Ta2Se (P4/nmm): calculated and measured properties

Electron-phonon coupling
- experiment: 0.61 (layered tetragonal, tP6, ceramic, by McMillan's formula, heat capacity with McMillan equation)
- calculated, Eliashberg theory (on r2SCAN's linear response, with PBEsol's spin-orbit correction): 0.89
- calculated, linear response in PBEsol: 0.89
- calculated, PBEsol + SOC: 0.7
- calculated, PBEsol: 0.98
- calculated, r²SCAN: 1.12

Lattice constant a
- experiment: 3.375 Å (diffraction)
- calculated, rVV10: 3.412 Å
- calculated, PBEsol: 3.359 Å
- calculated, PBE+D3(BJ): 3.364 Å
- calculated, r2SCAN+rVV10: 3.368 Å
- calculated, PBE: 3.39 Å
- calculated, r2SCAN+D3(BJ): 3.364 Å
- calculated, r²SCAN: 3.375 Å

Superconducting temperature
- experiment: 3.8 K (by susceptibility, resistivity and heat capacity, on a polycrystal)
- calculated, PBEsol + SOC: 3.6 K
- calculated, anisotropic Eliashberg theory in PBEsol: 6.8 K
- calculated, r²SCAN: 8.7 K
- calculated, r2SCAN, by McMillan's formula: 8.7 K
- calculated, isotropic Eliashberg theory in PBEsol: 5.9 K
- calculated, PBEsol + SOC, by McMillan's formula: 3.9 K
- calculated, Eliashberg theory (on r2SCAN's linear response, with PBEsol's spin-orbit correction), by isotropic Eliashberg theory: 6.4 K
- calculated, PBEsol + SOC, by Allen and Dynes formula: 4 K
- calculated, r2SCAN, by Allen and Dynes formula: 9.4 K

Debye temperature
- experiment: 271 K (layered tetragonal, tP6, ceramic, calorimetric, heat capacity)
- calculated, r2SCAN+rVV10: 240 K